First-principles data

Q: What does ωB97X give for Cs2LiCrH6 in P-3m1 (ferromagnetic)?
A: The largest local magnetic moment (spin contribution) is 2.944 μ_B.

Q: What does PBEsol+SOC give for K2PuCl6 in P-3m1?
A: The calculated band-gap energy is 0.27 eV.

Task: estimate the PET-OMat-S (machine-learned potential) result for Cr3IrN in Pm-3m.
Answer: bulk modulus B 228 GPa

Task: estimate the DFT (LDA) result for Zr2CrAg in P4/mmm (at the lattice parameters of Zr2MoAg).
Answer: electronic density of states near the Fermi level (within about 0.2 eV) 1.048 states/eV per atom and average Fermi velocity 2.947 10⁵ m/s

Q: What does DFT-HSE06 give for SrCd3Al2 in P6/mmm?
A: The mean atomic volume is 23.9 Å3/atom.

Task: estimate the MN15 result for Te2SeSO8 in Cm.
Answer: calculated lowest direct bandgap 6.259 eV

Q: What does DFT-PBEsol give for Co2PdSiO4 in Fmm2 (biaxial ε∥ = -3%, (001) plane)?
A: The largest local magnetic moment (spin contribution) is 2.256 μ_B, the E(ε) − E(0) is 9.041 meV atom⁻¹ and the half-trace of the in-plane stress tensor (compression negative) is -4.295 GPa.

Q: What does DFT (LDA) give for Ti4AlGeC2 in P-6m2?
A: The heat of formation is -0.85 eV per atom.

Task: estimate the vdW-DF3-opt1 result for Cu2HgGeSeTe3 in Cm.
Answer: electronic density of states near the Fermi level (within about 0.2 eV) 0.085 states/eV per atom

Task: estimate the DFT-r2SCAN result for Mg2HgZnTe4 in Pm.
Answer: me* 0.10 m0

Task: estimate the TM result for Hf2MoSe3Te3 in P3m1.
Answer: electronic density of states near the Fermi level (within about 0.2 eV) 0.337 states/eV per atom

Task: estimate the r²SCAN0 result for Ge6SnSi3C6 in Pm (biaxial ε∥ = -1%, (001) plane).
Answer: calculated lowest direct bandgap 1.701 eV

Task: estimate the PET-OMat-S (machine-learned potential) result for NbMo2Se2Te4 in P3m1 (remark: doubtful: it includes the strain energy of another functional's geometry).
Answer: heat of formation -0.46 eV per atom

Q: What does PET-OMat-S (machine-learned potential) give for LuPdSn2 in P4/nmm (remark: without LO-TO splitting)?
A: The highest-frequency Γ mode without LO–TO splitting is 159 cm⁻¹.

Q: What does DFT (LDA) give for GeSi2O6 in C222 (+0.8% biaxial strain in the (001) plane)?
A: The calculated band-gap energy is 4.52 eV.

Q: What does optB88-vdW give for KTaSe2 in P63/mmc?
A: The frequency of the lowest Γ-point optical mode (negative values denote imaginary frequencies) is 34.82 cm⁻¹.

Task: estimate the DFT-r2SCAN result for TbMnSb2 in P4/nmm (remark: doubtful: the cell isn't fully relaxed).
Answer: heat of formation -0.77 eV per atom

Task: estimate the SevenNet-l3i5 (machine-learned potential) result for Ti2FeCo in P4/mmm.
Answer: heat of formation -0.48 eV per atom

Q: What does DFT-r2SCAN give for CrSi in P213 (-1.5% biaxial strain in the (110) plane)?
A: The mean atomic volume is 11.6 Å3/atom.
As measured, unstrained CrSi (P213) has a volume of 12.33 Å³/atom (diffraction).

Task: estimate the DFT-PBEsol result for La5TiSe4 in I4/m.
Answer: mean atomic volume 27.8 Å3/atom

Q: What does DFT-HSE06 give for MgCdScN in P21/m (Pm order with 56% unlike pairs) (remark: doubtful: it includes the strain energy of another functional's geometry)?
A: The total energy with respect to the P2/m-ordered phase is 14.71 meV atom⁻¹.

Task: estimate the optPBE-vdW result for Co3Ga2 in P4/mmm.
Answer: mean atomic volume 11.9 Å3/atom

Q: What does DFT-PBEsol give for TiSiC2 in P63mc?
A: The unit cell dimension a is 3.221 Å, the c lattice constant is 10.29 Å, the mass density is 3.591 g/cm³, the mean distance to the closest neighbouring atom is 1.914 Å, the smallest first-neighbour distance of titanium is 1.968 Å and the distance from Ti to its farthest first-shell neighbor is 2.103 Å.

Task: estimate the EAM (force field) result for TiCoCu in I4mm (remark: doubtful: it relaxed to a cell whose proportions differ from the given one's by over 8%; without LO-TO splitting).
Answer: highest-frequency Γ mode without LO–TO splitting 277 cm⁻¹

Task: estimate the PET-OMat-S (machine-learned potential) result for V2Mn4GeSi in P4/mmm.
Answer: frequency of the lowest Γ-point optical mode (negative values denote imaginary frequencies) 168.8 cm⁻¹

Q: What does DFT-r2SCAN give for EuZnSbF in P4/nmm?
A: The electronic density of states near the Fermi level (within about 0.2 eV) is 2.025 states/eV per atom, the spin polarization near the Fermi level is 99.01 % and the largest local magnetic moment (spin contribution) is 6.550 μ_B.

Task: estimate the DFT-HSE06 result for Sr3GeO5 in P-43m.
Answer: mean atomic volume 16.6 Å3/atom

Task: estimate the DFT-r2SCAN result for Be2Mg3Se2Te3 in R3m (biaxial ε∥ = +1%, (0001) plane).
Answer: me* 0.26 m0

Task: estimate the DFT-r2SCAN result for Mg2Zn4Se5Te in Cm (biaxial ε∥ = -1%, (100) plane).
Answer: mh* (harmonic average over directions) 0.382 m0, E(ε) − E(0) 1.856 meV atom⁻¹ and half-trace of the in-plane stress tensor (compression negative) -1.138 GPa

Task: estimate the DFT-HSE06 result for Cd5SSe4 in I4/m (remark: doubtful).
Answer: calculated lowest direct bandgap 0.940 eV

Task: estimate the r²SCAN+D3(BJ) result for Ca2In in Cmcm (at 3 GPa).
Answer: mean atomic volume 28.3 Å3/atom
Experiment gives Ca2In (Pnma) at ambient pressure a volume of 32.53 Å³/atom (diffraction).

Q: What does DFT-r2SCAN give for ThSi2-type YSi2 in I41/amd (biaxial ε∥ = +2.4%, (001) plane)?
A: The electronic density of states near the Fermi level (within about 0.2 eV) is 0.444 states/eV per atom, the E(ε) − E(0) is 3.134 meV atom⁻¹ and the half-trace of the in-plane stress tensor (compression negative) is 0.180 GPa.